DFT results

InO$_{3}$Sc (P2/m, No. 10) by SevenNet-0 (machine-learned potential) => volume 12.3 Å³ per atom
Mo2Ni (Fm-3m) by MACE-MPA-0 (machine-learned potential) => volume 15.7 Å³ per atom
inverse perovskite AlNSc$_{3}$ by DFT-LDA => volume 16.3 Å³ per atom
Co$_{6}$CuNi$_{5}$ (P3m1, No. 156) by EAM (force field) => volume 11.1 Å³ per atom
BiCoCuSn (P3m1, No. 156) by PET-OMat-S (machine-learned potential) => volume 19.2 Å³ per atom
germanium carbide (P6$_{3}$/mmc, No. 194), under an applied pressure of 1.5 GPa by rev-vdW-DF2 => volume 15.4 Å³ per atom
GaHgOs$_{2}$Zn$_{4}$ (R$\bar{3}$m, No. 166) by RPBE => volume 15.4 Å³ per atom
CaLiTl$_{2}$ (F$\bar{4}$3m, No. 216) by DFT (PBE) => volume 26.6 Å³ per atom
B1 manganese monoxide by MACE-MPA-0 (machine-learned potential) (remark: not the ground state) => volume 11.7 Å³ per atom [experimental value: volume = 10.98 Å³/atom (diffraction)]
S$_{4}$TiW (Imma, No. 74) by PET-MAD-S 1.6 (machine-learned potential) => volume 18.6 Å³ per atom
CrF$_{12}$Sb$_{2}$ (P$\bar{1}$, No. 2) by rev-vdW-DF2 => volume 13.5 Å³ per atom
BFO (R3m, No. 160) by DFT (PBEsol) => volume 11.8 Å³ per atom [experimental value: BiFeO3 (R3c): volume = 12.40 Å³/atom (10 K, diffraction)]
21R-silicon carbide, (10$\bar{1}$0)-plane biaxial strain: +1.6% by MEAM (force field) => volume 10.6 Å³ per atom [experimental value: unstrained SiC (P3m1): volume = 10.35 Å³/atom (diffraction)]
niobium dioxide (C2/m, No. 12), (100)-plane biaxial strain: +1.2% by WC => volume 13.4 Å³ per atom [experimental value: unstrained NbO2 (I41/a): volume = 11.71 Å³/atom (diffraction)]
Ni6SbTe2 (I4mm) by optB88-vdW => volume 15.7 Å³ per atom
PbSe$_{2}$Ta (P$\bar{6}$m2, No. 187) by DFT (PBE) => volume 25.0 Å³ per atom [experimental value: volume = 23.96 Å³/atom (diffraction)]
Ge$_{2}$Y (P6/mmm, No. 191) by DFT-LDA => volume 20.4 Å³ per atom
cubic spinel zinc indate, ε_[001] = +2.4%, uniaxial by PET-MAD-S 1.6 (machine-learned potential) => volume 12.8 Å³ per atom
Cs2ZrBr3I3 (R3m), +3% biaxial strain in the (0001) plane by DFT (PBEsol) => volume 41.0 Å³ per atom
CsCu$_{2}$I$_{3}$ (Cmcm, No. 63) by DFT (PBEsol) => volume 34.5 Å³ per atom [experimental value: volume = 35.30 Å³/atom (diffraction)]
Co$_{2}$MoNi (Pmm2, No. 25) by PET-OMat-S (machine-learned potential) => volume 11.9 Å³ per atom
Co$_{3}$IrRu$_{3}$ (P3m1, No. 156), ε_[0001] = -2%, uniaxial by PET-OMat-S (machine-learned potential) => volume 12.7 Å³ per atom
CaTlScN2 (R3m) by PET-MAD-S 1.6 (machine-learned potential) => volume 16.0 Å³ per atom
ordered In$_{1.5}$Ga$_{1.5}$N$_{2}$As (Cm, No. 8), (001)-plane biaxial strain: +3% by DFT (PBEsol) => volume 17.4 Å³ per atom
ordered Ta$_{0.5}$Nb$_{0.5}$Co$_{2}$ (P$\bar{3}$m1, No. 164), (0001)-plane biaxial strain: +1% by MACE-MPA-0 (machine-learned potential) => volume 12.9 Å³ per atom
AlBiO$_{3}$ (R$\bar{3}$, No. 148), (0001)-plane biaxial strain: +2.4% by PBE+D3(BJ) => volume 13.9 Å³ per atom
ordered Cd$_{0.5}$Zn$_{0.5}$F$_{2}$ (Cmmm, No. 65), under an applied pressure of 12 GPa by DFT (PBEsol) => volume 12.2 Å³ per atom
Pb6SeS5 (C2/m) by DFT-LDA => volume 24.9 Å³ per atom
Cs$_{2}$S$_{4}$Si (C2/m, No. 12) by DFT (PBE) => volume 33.6 Å³ per atom
CGe$_{3}$Si$_{2}$Sn$_{2}$ (Amm2, No. 38) by GFN1-xTB (tight binding) => volume 21.6 Å³ per atom
ordered In$_{0.5}$Ga$_{0.5}$Sb$_{0.25}$As$_{0.5}$P$_{0.25}$ (Pmm2, No. 25) by PET-OMat-S (machine-learned potential) => volume 27.3 Å³ per atom
NbW3Se6Te2 (Pm), +0.8% uniaxial strain along [010] by optB88-vdW => volume 23.4 Å³ per atom